Task: estimate the HSE result for aluminogermanate sodalite Na4Al3Ge3O12Br.
Answer: calculated least direct gap 5.47 eV

Task: estimate the HSE06+D3 result for rhombohedral PtSe2 [R-3m].
Answer: calculated least direct gap 1.50 eV, calculated band gap with spin-orbit coupling 0.93 eV, density 8.31 g/cm³ and energy above competing phases 98 meV/atom
As measured, PtSe2 (1T, P-3m1) has a band gap of 0.62 eV (film, bilayer, scanning tunneling spectroscopy). As measured, PtSe2 (P-3m1) has a density of 9.53 g/cm³.

Task: estimate the HSE result for rhombohedral SrCdSn2O6 [R3].
Answer: calculated least direct gap 3.43 eV, calculated band gap with spin-orbit coupling 3.32 eV, density 6.43 g/cm³ and energy above competing phases 26 meV/atom

Task: estimate the HSE result for tetragonal InAl3As4 [I-42m].
Answer: calculated least direct gap 2.18 eV, calculated band gap with spin-orbit coupling 2.03 eV, density 4.26 g/cm³ and energy above competing phases 5 meV/atom

Task: estimate the HSE result for rhombohedral In(OH)3 [R-3].
Answer: calculated least direct gap 4.76 eV
Experimentally, In(OH)3 (Im-3) has a band gap of 5.17 eV.

Q: What does HSE give for monoclinic Na2BiInSe4 [P2/c]?
A: The calculated least direct gap is 1.63 eV.

Task: estimate the HSE result for monoclinic Bi3SbS6 [P21].
Answer: calculated least direct gap 1.59 eV

Task: estimate the r²SCAN result for monoclinic GeNbOBr5 [Cm].
Answer: calculated least direct gap 1.26 eV

Task: estimate the HSE result for Cs2TlInSb2 [P-1].
Answer: calculated least direct gap 1.18 eV and calculated band gap with spin-orbit coupling 0.92 eV

Q: What does HSE give for Ta2FeCoSnSb [R3m]?
A: The calculated least direct gap is 1.66 eV.

Q: What does HSE give for LaAgZnTeO6 [P21]?
A: The calculated least direct gap is 3.02 eV.

Q: What does HSE give for trigonal KCu2ScB2S6 [P-3]?
A: The calculated least direct gap is 2.77 eV.

Task: estimate the HSE result for NbFeSb [F-43m].
Answer: calculated least direct gap 2.12 eV

Task: estimate the HSE result for trigonal HgAl2Ge2O6 [P-31m].
Answer: calculated least direct gap 3.24 eV, calculated band gap with spin-orbit coupling 2.69 eV, density 4.82 g/cm³ and energy above competing phases 36 meV/atom

Q: What does r²SCAN give for Fe2HfSi [Fm-3m]?
A: The calculated least direct gap is 0.81 eV.

Task: estimate the HSE result for cubic TbTeF [P213] (remark: 4f levels left out).
Answer: calculated least direct gap 3.42 eV

Task: estimate the HSE result for ilmenite LiNbO3.
Answer: calculated least direct gap 5.50 eV and calculated band gap with spin-orbit coupling 5.50 eV
In the lab, LiNbO3 (R3c) shows a smallest direct gap of 3.9 eV (single crystal, 298 K, direct transition) and an optical gap of 3.8 eV (single crystal, approximate, absorption edge at 330 nm).

Q: What does HSEsol give for orthorhombic BaYSbS4 [Pnma]?
A: The calculated least direct gap is 2.26 eV, the calculated band gap with spin-orbit coupling is 2.06 eV, the density is 4.45 g/cm³ and the energy above competing phases is 38 meV/atom.

Task: estimate the r2SCAN+U result for cubic K14Cu12O13 [Pm-3m].
Answer: calculated least direct gap 0.83 eV

Task: estimate the HSE result for Th3Sb4 [I-43d].
Answer: calculated least direct gap 0.58 eV

Task: estimate the HSE result for CAsOF7 [P-1].
Answer: calculated least direct gap 7.44 eV

Q: What does r2SCAN+U give for tetragonal perovskite PbVO3?
A: The calculated least direct gap is 1.86 eV.

Task: estimate the HSE result for zeta-V2O5 [C2/m].
Answer: calculated least direct gap 3.21 eV
Experiment gives V2O5 (Pmmn) a smallest direct gap of 2.3 eV (powder, diffuse reflectance).

Task: estimate the optB86b-vdW result for cubic PF3 [P213].
Answer: calculated least direct gap 5.95 eV

Task: estimate the HSE result for WFeSi [F-43m].
Answer: calculated least direct gap 1.44 eV

Q: What does HSE give for NaBiSe2 [R-3m]?
A: The calculated least direct gap is 1.83 eV.

Task: estimate the r2SCAN+U result for GeWO4 [Cmmm].
Answer: calculated least direct gap 2.11 eV

Q: What does HSE give for triclinic K2Ba7(O2)8 [P-1]?
A: The calculated least direct gap is 3.71 eV, the calculated band gap with spin-orbit coupling is 3.71 eV, the density is 4.73 g/cm³ and the energy above competing phases is 23 meV/atom.

Q: What does r2SCANh give for Pb3Bi2Te6 [C2/m]?
A: The calculated least direct gap is 1.11 eV, the density is 7.51 g/cm³ and the energy above competing phases is 39 meV/atom.

Q: What does HSE give for TlInSe2 [Fd-3m]?
A: The calculated least direct gap is 1.01 eV.
As measured, TlInSe2 (TlSe type, I4/mcm) has a smallest direct gap of 1.36 eV (single crystal, forbidden direct transition, extrapolated to zero pressure, optical absorption).

Q: What does HSE give for monoclinic Ca2OBr2 [P21/m]?
A: The calculated least direct gap is 5.32 eV.

Q: What does HSE give for rhombohedral LaAlO3 [R-3c]?
A: The calculated least direct gap is 5.52 eV, the density is 6.55 g/cm³ and the energy above competing phases is -44 meV/atom.
When it is measured, the band gap is 5.6 eV (perovskite) and the density is 6.51 g/cm³ (pseudocubic perovskite, single crystal, 298 K).